[DFT (PBEsol)] scheelite-type calcium molybdate in I41/a (remark: without LO-TO splitting): highest phonon wavenumber at q = 0 (without LO–TO splitting) = 879 cm^-1; vs experimental value: highest zone-centre phonon 879 cm⁻¹ (spontaneous Raman)